{"compound": "SnZn₄S₃Se₂", "space_group": "R3m, #160", "method": "LAK", "calculated direct band gap [eV]": 1.117}
{"compound": "InGaP₂", "space_group": "P3m1, #156", "system": "under biaxial strain of -3% in the (0001) plane", "experiment": "unstrained Ga0.5In0.5P (alloy, F-43m): band gap = 1.9 eV (298 K, direct, random alloy (disordered Ga/In))", "method": "GW (G0W0 from PBE)", "calculated direct band gap [eV]": 1.499}
{"compound": "K₂PdCl₄", "space_group": "P4/mmm, #123", "system": "+3.6% biaxial (100) strain at constant perpendicular cell length", "experiment": "unstrained K2PdCl4 (P4/mmm): optical gap = 1.83 eV (single crystal, 8 K, optical absorption)", "method": "r²SCAN", "calculated direct band gap [eV]": 1.833}
{"compound": "Ca₂SiCO₆", "space_group": "R32, #155", "system": "under biaxial strain of +2.4% in the (0001) plane", "method": "HSE06", "calculated direct band gap [eV]": 5.587}
{"compound": "Ga4Al2PAs5", "space_group": "P3m1", "method": "PBE0", "calculated direct band gap [eV]": 2.322}
{"compound": "Na2Zn3Te4", "space_group": "P-43m", "system": "+0.5% biaxial strain in the (111) plane", "method": "LDA", "calculated direct band gap [eV]": 0.916}
{"compound": "PtSe₂", "system": "two-dimensional (2D) nanosheet", "method": "PW91", "calculated direct band gap [eV]": 1.488}
{"compound": "MoWS3Se", "space_group": "Pm", "method": "HSE06", "calculated direct band gap [eV]": 1.997}
{"compound": "TlInS₂-II", "experiment": "TlInS2 (monoclinic layered, C2/c): smallest direct gap = 2.28 eV (300 K, optical measurements)", "method": "PBEsol", "calculated direct band gap [eV]": 1.013}
{"compound": "Mg₂HfGeO₆", "space_group": "R3, #146", "method": "HSEsol", "calculated direct band gap [eV]": 6.113}
{"compound": "MgZnO₂", "space_group": "R3m, #160", "experiment": "MgZnO2 (alloy, P63mc): band gap = 4.5 eV (film)", "method": "GW (G0W0 from PBE)", "calculated direct band gap [eV]": 3.413}
{"compound": "BaSrTiHfO₆", "space_group": "I4̄, #82", "system": "under biaxial strain of +2% in the (110) plane", "method": "SCAN", "calculated direct band gap [eV]": 2.919}
{"compound": "Ge₂SiN₄", "space_group": "I4̄2d, #122", "system": "-2.25% biaxial (100) strain at constant perpendicular cell length", "method": "LDA", "calculated direct band gap [eV]": 3.188}
{"compound": "InGaS₂", "space_group": "R3m, #160", "method": "LDA", "calculated direct band gap [eV]": 0.700}
{"compound": "Cs₂TiCl₆", "space_group": "Fm3̄m, #225", "method": "r2SCANh", "calculated direct band gap [eV]": 3.435}
{"compound": "LiAlBr₄", "system": "two-dimensional (2D) nanosheet", "method": "r2SCAN+rVV10", "calculated direct band gap [eV]": 3.860}
{"compound": "2H-SiC", "system": "B4-type starting model", "experiment": "SiC (cubic, F-43m): smallest direct gap = 6.0 eV (300 K)", "method": "GFN1-xTB (tight binding)", "calculated direct band gap [eV]": 4.221}
{"compound": "Zn₂GeSe₃", "space_group": "P3m1, #156", "system": "at the lattice parameters of Zn₂GeS₃", "method": "rev-vdW-DF2", "calculated direct band gap [eV]": 1.094}
{"compound": "BaO", "space_group": "P4/nmm, #129", "experiment": "BaO (NaCl type, Fm-3m): smallest direct gap = 3.98 eV (single crystal, 2 K, direct gap at X point)", "method": "GW (G0W0 from PBE)", "calculated direct band gap [eV]": 3.982}
{"compound": "wurtzite GaN", "space_group": "P63mc", "experiment": "band gap = 3.44 eV (hexagonal, 298 K)", "method": "GW (G0W0 from PBE)", "calculated direct band gap [eV]": 3.267}
{"compound": "Al2Te3", "space_group": "R3", "system": "+1.5% shear strain between [1-100] and [0001]", "experiment": "unstrained Al2Te3 (hexagonal, P63mc): band gap = 2.3 eV", "method": "HSE06@PBE", "calculated direct band gap [eV]": 1.305}
{"compound": "Cs₂NaAuCl₆", "space_group": "I4/mmm, #139", "system": "P = 6 GPa", "method": "revPBE", "calculated direct band gap [eV]": 0.591}
{"compound": "ScLuGa₂O₆", "space_group": "P3̄m1, #164", "method": "r²SCAN", "calculated direct band gap [eV]": 3.357}
{"compound": "Na₂ZnSiO₄", "space_group": "Pc, #7", "system": "under biaxial strain of -1.2% in the (001) plane", "method": "PBE", "calculated direct band gap [eV]": 3.408}
{"compound": "BiSbTe₃", "system": "two-dimensional (2D) nanosheet", "method": "HSE06@PBE", "calculated direct band gap [eV]": 1.393}
{"compound": "MgCdPb₂O₄", "space_group": "P4mm, #99", "system": "P = 6 GPa", "method": "r2SCAN+rVV10", "calculated direct band gap [eV]": 1.570}
{"compound": "YIn2Al2N5", "space_group": "Cm", "method": "PBE", "calculated direct band gap [eV]": 1.311}
{"compound": "Na₂CO₃", "space_group": "C2/m, #12", "method": "PBE0@PBE", "calculated direct band gap [eV]": 6.495}
{"compound": "LaLuAl₂O₆", "space_group": "Pmma, #51", "method": "PBE0@PBE", "calculated direct band gap [eV]": 6.860}
{"compound": "rock-salt PbS", "experiment": "smallest direct gap = 0.41 eV (rocksalt, 300 K, direct)", "method": "vdW-DF-cx", "calculated direct band gap [eV]": 0.434}
{"compound": "YNbO4", "space_group": "Cmmm", "system": "at 6 GPa", "experiment": "YNbO4 (C2/c) at ambient pressure: optical gap = 4.3 eV (luminescence excitation spectrum)", "method": "LDA", "calculated direct band gap [eV]": 2.461}
{"compound": "Bi₄NO₄Br", "space_group": "C2/m, #12", "system": "at the lattice parameters of Bi₄NO₄I", "method": "TPSS", "calculated direct band gap [eV]": 0.594}